First-principles data

theta-CuGa2 in #123, lattice parameters set to Al2Cu values by PET-OMat-S (machine-learned potential) => elastic modulus C44 27.25 GPa
In2Ga3N5 in R3m by SevenNet-l3i5+D3(BJ) (machine-learned potential) => elastic modulus C44 52.79 GPa, ν (Hill average) 0.312, Vickers hardness (empirical model) 9.977 GPa, longitudinal wave velocity of the polycrystalline aggregate 6.140 km s⁻¹, transverse acoustic velocity v_T in polycrystalline form 3.211 km s⁻¹, Debye characteristic temperature from elastic data 452.7 K
L10 CoPt in P4/mmm by EAM (force field) => elastic modulus C44 97.47 GPa, ν (Hill average) 0.371, longitudinal wave velocity of the polycrystalline aggregate 4.457 km s⁻¹, transverse acoustic velocity v_T in polycrystalline form 2.019 km s⁻¹, Debye characteristic temperature from elastic data 289.1 K
BiNa6P in #187 by SevenNet-0 (machine-learned potential) => elastic modulus C44 7.42 GPa, ν (Hill average) 0.341, longitudinal wave velocity of the polycrystalline aggregate 3.105 km s⁻¹, transverse acoustic velocity v_T in polycrystalline form 1.527 km s⁻¹, Debye characteristic temperature from elastic data 168.4 K
hexagonal O3W in #191 by PET-OMAD-S (machine-learned potential) => elastic modulus C44 56.89 GPa
Al2AsSb in P-4m2 by PET-MAD-S 1.6 (machine-learned potential) => elastic modulus C44 43.89 GPa
wurtzite InN in #186 by PET-OMat-S (machine-learned potential) => elastic modulus C44 51.27 GPa, ν (Hill average) 0.298, Vickers hardness (empirical model) 8.402 GPa, longitudinal wave velocity of the polycrystalline aggregate 5.391 km s⁻¹, transverse acoustic velocity v_T in polycrystalline form 2.893 km s⁻¹, Debye characteristic temperature from elastic data 381.0 K [experiment: Knoop hardness 1140 kgf/mm² (wurtzite), Debye temperature 660 K (wurtzite, calorimetric, calorimetry); InN (P63mc): C44 55 GPa (film, grazing-incidence inelastic x-ray scattering)]
GaN5Sc3Y in #160 by PET-OMat-S (machine-learned potential) => elastic modulus C44 77.22 GPa, ν (Hill average) 0.290, longitudinal wave velocity of the polycrystalline aggregate 7.687 km s⁻¹, transverse acoustic velocity v_T in polycrystalline form 4.182 km s⁻¹, Debye characteristic temperature from elastic data 610.0 K
ordered Sc0.75Ga0.25N in #139 by PET-MAD-S 1.6 (machine-learned potential) => elastic modulus C44 160.7 GPa, ν (Hill average) 0.207, longitudinal wave velocity of the polycrystalline aggregate 8.933 km s⁻¹, transverse acoustic velocity v_T in polycrystalline form 5.431 km s⁻¹, Debye characteristic temperature from elastic data 805.0 K
Au in #225 by revTPSS => elastic modulus C44 45.27 GPa [experiment: C44 42.3 GPa]
CrGe4Mn3 in #146 by PET-OMat-S (machine-learned potential) => elastic modulus C44 85.27 GPa
PbSi7 in #121 by GGA-PBE => elastic modulus C44 61.53 GPa, ν (Hill average) 0.224, longitudinal wave velocity of the polycrystalline aggregate 6.175 km s⁻¹, transverse acoustic velocity v_T in polycrystalline form 3.682 km s⁻¹, Debye characteristic temperature from elastic data 430.3 K